How well do first-principles methods describe HgTe2O2F10 (C2/c)?

Volume: calculated: r²SCAN+rVV10 14.82 Å³/atom | experiment: 15.53 Å³/atom (100 K, diffraction)